Ti2Se in P63/mmc was studied in r2SCAN, where its lattice parameter along the a axis equals 3.284 Å, its c-axis length equals 11.27 Å, its density ρ equals 5.513 g/cm^3 and its average nearest-neighbor distance equals 2.592 Å. Within PBEsol, tetragonal Al3Co2Fe2Si in P4/mmm (uniaxial strain ε = +2% along [001]) is found to have a lattice parameter along the a axis of 2.798 Å, a c-axis length of 11.46 Å, a density ρ of 6.266 g/cm^3, an average nearest-neighbor distance of 2.408 Å, a minimum first-shell distance around Fe of 2.427 Å and a largest Fe–ligand distance in the first coordination shell of 2.463 Å. Within r2SCAN+D3(BJ), C2N2Se3 in Pnma is found to have a lattice parameter along the a axis of 9.980 Å, a b-axis lattice constant of 13.39 Å, a c-axis length of 4.414 Å, a density ρ of 3.253 g/cm^3 and an average nearest-neighbor distance of 1.524 Å. Experimentally, C2N2Se3 (Pnma) has a = 10.054, b = 13.332, c = 4.454 Å (125 K, diffraction, on the paper's own axes). Within r2SCAN+D3(BJ), rhombohedral As (uniaxial strain ε = +1.5% along [11-20]) is found to have a lattice parameter along the a axis of 3.755 Å, a density ρ of 5.740 g/cm^3, an average nearest-neighbor distance of 2.506 Å, a minimum first-shell distance around As of 2.506 Å, a largest As–ligand distance in the first coordination shell of 2.526 Å and an average transverse strain of -0.714 %. As measured, unstrained As (gray arsenic (α), R-3m) has a density of 5.73 g/cm³. As measured, unstrained As (α (A7), R-3m) has a = 3.76, c = 10.55 Å (hexagonal axes). Hf2Pt2Co2ZnGa in P-4m2 (at 6 GPa) was studied in PBEsol, where its lattice parameter along the a axis equals 4.469 Å, its c-axis length equals 5.747 Å, its density ρ equals 14.47 g/cm^3, its average nearest-neighbor distance equals 2.652 Å, its minimum first-shell distance around Hf equals 2.649 Å and its largest Hf–ligand distance in the first coordination shell equals 2.664 Å. Within r2SCAN, W2Au10Zn3Pd in Amm2 (-1.5% biaxial strain in the (001) plane) is found to have a lattice parameter along the a axis of 5.841 Å, a b-axis lattice constant of 7.531 Å, a c-axis length of 11.91 Å, a density ρ of 16.74 g/cm^3, an average nearest-neighbor distance of 2.758 Å and a minimum first-shell distance around Au of 2.733 Å. Within PBEsol, tetragonal ordered Hf0.5Zr0.5IrCoIn in P-4m2 (under biaxial strain of -2.4% in the (001) plane) is found to have a lattice parameter along the a axis of 4.375 Å, a c-axis length of 6.597 Å, a density ρ of 13.18 g/cm^3, an average nearest-neighbor distance of 2.734 Å, a minimum first-shell distance around In of 2.728 Å and a largest In–ligand distance in the first coordination shell of 2.751 Å. Within PBEsol, trigonal PdCr2Te6 in P-31m (at 2 gigapascals) is found to have a lattice parameter along the a axis of 6.603 Å, a c-axis length of 5.580 Å, a density ρ of 7.691 g/cm^3 and an average nearest-neighbor distance of 2.642 Å. MgSn3PbSe5 in Cm (+1% uniaxial strain along [001]) was studied in HSE06, where its lattice parameter along the a axis equals 13.97 Å, its b-axis lattice constant equals 4.195 Å, its c-axis length equals 10.53 Å, its density ρ equals 6.104 g/cm^3, its average nearest-neighbor distance equals 2.828 Å and its minimum first-shell distance around Mg equals 2.739 Å. Within r2SCAN, monoclinic ordered NiSi0.25Ge0.75 in Pm (under biaxial strain of +3% in the (010) plane) is found to have a lattice parameter along the a axis of 5.447 Å, a b-axis lattice constant of 3.249 Å, a c-axis length of 5.936 Å, a density ρ of 7.598 g/cm^3, an average nearest-neighbor distance of 2.329 Å and a minimum first-shell distance around Si of 2.274 Å. rhombohedral SnIn2PbO6 in R-3 (at 6 gigapascals) was studied in HSE06, where its lattice parameter along the a axis equals 5.489 Å, its c-axis length equals 17.17 Å, its density ρ equals 7.242 g/cm^3, its average nearest-neighbor distance equals 2.118 Å, its minimum first-shell distance around Pb equals 2.507 Å and its largest Pb–ligand distance in the first coordination shell equals 2.507 Å. Ag2CuF4 in Cmce (-0.5% biaxial strain in the (001) plane) was studied in r2SCAN, where its lattice parameter along the a axis equals 9.181 Å, its b-axis lattice constant equals 7.673 Å, its c-axis length equals 6.122 Å, its density ρ equals 5.471 g/cm^3, its average nearest-neighbor distance equals 2.026 Å and its minimum first-shell distance around Ag equals 2.373 Å. Within r2SCAN, hexagonal GaNiZr4N2 in P-6m2 (under biaxial strain of +0.75% in the (0001) plane) is found to have a lattice parameter along the a axis of 3.287 Å, a c-axis length of 13.32 Å, a density ρ of 6.950 g/cm^3, an average nearest-neighbor distance of 2.413 Å, a minimum first-shell distance around Ni of 2.667 Å and a largest Ni–ligand distance in the first coordination shell of 2.667 Å. Within r2SCAN, Ba2MnGa2O6 in R-3m (at 5 GPa) is found to have a lattice parameter along the a axis of 5.713 Å, a c-axis length of 16.33 Å, a density ρ of 6.100 g/cm^3 and an average nearest-neighbor distance of 2.040 Å. orthorhombic ordered In0.375Ga0.625Sb0.625As0.375 in Pmm2 (under biaxial strain of +1% in the (100) plane) was studied in r2SCAN, where its lattice parameter along the a axis equals 4.298 Å, its b-axis lattice constant equals 4.379 Å, its c-axis length equals 24.80 Å, its density ρ equals 5.431 g/cm^3, its average nearest-neighbor distance equals 2.633 Å and its minimum first-shell distance around Ga equals 2.540 Å. Within r2SCAN, orthorhombic AlPt2Ca2 in Immm is found to have a lattice parameter along the a axis of 4.127 Å, a b-axis lattice constant of 5.706 Å, a c-axis length of 9.038 Å, a density ρ of 7.760 g/cm^3, an average nearest-neighbor distance of 2.736 Å and a minimum first-shell distance around Al of 2.517 Å. monoclinic HgMg2O3 in C2/m was studied in r2SCAN, where its lattice parameter along the a axis equals 16.38 Å, its b-axis lattice constant equals 3.106 Å, its c-axis length equals 5.635 Å, its density ρ equals 7.309 g/cm^3, its average nearest-neighbor distance equals 2.152 Å and its conventional-cell β equals 109.6 °. trigonal CeCs2Cl6 in P-3m1 was studied in HSE06, where its lattice parameter along the a axis equals 7.599 Å, its c-axis length equals 6.183 Å, its density ρ equals 3.323 g/cm^3 and its average nearest-neighbor distance equals 2.872 Å. Experiment gives CeCs2Cl6 (P-3m1) a = 7.476, c = 6.039 Å (diffraction). Within r2SCAN, Ni3Sb4 in C2/m (at 7.5 GPa) is found to have a lattice parameter along the a axis of 12.03 Å, a b-axis lattice constant of 3.952 Å, a c-axis length of 5.332 Å, a density ρ of 8.992 g/cm^3, an average nearest-neighbor distance of 2.543 Å and a minimum first-shell distance around Sb of 2.502 Å. Within PBEsol, orthorhombic VTe in Cmcm (uniaxial strain ε = +2.4% along [100]) is found to have a lattice parameter along the a axis of 4.308 Å, a b-axis lattice constant of 7.214 Å, a c-axis length of 5.365 Å, a density ρ of 7.112 g/cm^3, an average nearest-neighbor distance of 2.728 Å and a minimum first-shell distance around V of 2.683 Å. monoclinic SnZn2Ba2 in C2/c was studied in r2SCAN, where its lattice parameter along the a axis equals 10.83 Å, its b-axis lattice constant equals 6.520 Å, its c-axis length equals 8.949 Å, its density ρ equals 5.677 g/cm^3, its average nearest-neighbor distance equals 2.992 Å and its conventional-cell β equals 103.9 °. Within r2SCAN, orthorhombic ordered Si0.5Ge0.25Sn0.25 in Pmm2 is found to have a lattice parameter along the a axis of 4.059 Å, a b-axis lattice constant of 4.081 Å, a c-axis length of 5.803 Å, a density ρ of 4.276 g/cm^3, an average nearest-neighbor distance of 2.453 Å and a minimum first-shell distance around Ge of 2.437 Å. Within HSE06+D3, 1T-HfSe2 (uniaxial strain ε = -1.5% along [0001]) is found to have a lattice parameter along the a axis of 3.738 Å, a c-axis length of 6.237 Å, a density ρ of 7.403 g/cm^3, an average nearest-neighbor distance of 2.659 Å, a minimum first-shell distance around Se of 2.659 Å and a largest Se–ligand distance in the first coordination shell of 2.659 Å. Experiment gives unstrained HfSe2 (P-3m1) a density of 7.46 g/cm³. Experiment gives unstrained HfSe2 (octahedral coordination, P-3m1) a = 3.748, c = 6.159 Å. Within PBEsol, hexagonal SnPdU in P63/mmc is found to have a lattice parameter along the a axis of 4.914 Å, a c-axis length of 5.670 Å, a density ρ of 12.97 g/cm^3, an average nearest-neighbor distance of 2.835 Å and a shortest Pd nearest-neighbor distance of 2.835 Å. When SnPdU (P63/mmc) is measured, a = 4.608, c = 7.31 Å (CaIn2 type, X-ray diffraction).